formula  symmetry  system  functional  remark  result  observed
Pt2Mo-type VNi2  Immm  -  MEAM (force field)  doubtful: it relaxed to a cell whose proportions differ from the given one's by over 8%  volume 12.1 A^3/atom  volume = 11.57 Å³/atom (diffraction)
zinc-blende aluminium nitride(110) surface  -  4.6 Å film  GGA-PBEsol  -  average nearest-neighbor distance 1.823 angstrom; slab thickness d between the centres of the outermost atoms 3.099 angstrom; shortest interatomic distance 1.791 angstrom  -
GaAlAsSb  R3m, rhombohedral  -  GGA-PBEsol  -  formation energy per atom -0.18 eV per atom  -
B20 ruthenium monosilicide  -  neutral antisite Si on the Ru sublattice (Si<sub>Ru</sub>), 32-atom cell, Si-rich  GGA-PBEsol  doubtful: it includes the strain energy of another functional's geometry  formation enthalpy 0.60 eV  -
rock-salt calcium monoselenide(110) surface  -  6.3 Å film  GGA-PBEsol  -  theoretical min. direct gap 1.171 eV  bulk CaSe (Fm-3m): smallest direct gap = 4.9 eV (at an unstated temperature)
fluorite-type CoSi2  Fm-3m  -  GGA-PBEsol  -  volume 12.5 A^3/atom  volume = 12.87 Å³/atom (diffraction)
titanium molybdenum nitride (TiMoN<sub>2</sub>)  P-3m1, trigonal  -  WC  -  N(E) within ~0.4 eV of E<sub>F</sub> 0.340 states/eV per atom  -
intermetallic YRh<sub>5</sub>  P6/mmm, hexagonal  -  GGA-PBEsol  -  volume 16.3 A^3/atom  volume = 16.38 Å³/atom (diffraction)